Computed values

Calculations on Ba2CuNbO6 (No. 225) with r²SCAN yield a B0 of 150 GPa.
Calculations on TaNi2Pt (No. 139) with r²SCAN yield a B0 of 255 GPa.
Calculations on Nb4Mo10P7S14 (No. 173) with r2SCAN+rVV10 yield a B0 of 72 GPa.
Calculations on ordered Fe3Ga0.5Al0.5 (No. 65) with r²SCAN yield a B0 of 172 GPa.
Calculations on ordered RaIn1.75Al0.25Te4 (No. 6) with r2SCAN+rVV10 yield a B0 of 23 GPa.
With r²SCAN, we obtain for MnBeZn14Ge16As24P8 (No. 1) a B0 of 73 GPa.
With r²SCAN, we obtain for Na2SrLa2CdTe2O12 (P1) a B0 of 94 GPa.
With r²SCAN, we obtain for Y2MgBe2Si2O10 (P21/c) a B0 of 161 GPa.
Calculations on Nb2Fe3Co9P7 (No. 174) with r²SCAN yield a B0 of 239 GPa.
With r2SCAN+U, we obtain for CuAl2BO6 (Pnma) a B0 of 210 GPa.
With r2SCAN+U+rVV10, we obtain for Cu3Ge4O10(OH)2 (P-1) a B0 of 50 GPa.
With GGA-PBEsol, we obtain for Cu2MnAl Heusler alloy (No. 225) a B0 of 144 GPa. As measured, it has a bulk modulus of 109.9 GPa (300 K, from the elastic constants measured by Michelutti et al.).
With r²SCAN, we obtain for Li8Th3ZrTe12 (P2) a B0 of 25 GPa.
With r²SCAN, we obtain for NiGa2 (Immm) a B0 of 118 GPa.
With r2SCAN+rVV10, we obtain for CdIn10GeTe13Se5 (No. 1) a B0 of 24 GPa.
With r²SCAN, we obtain for CaNiRuB2 (I-4m2) a B0 of 98 GPa.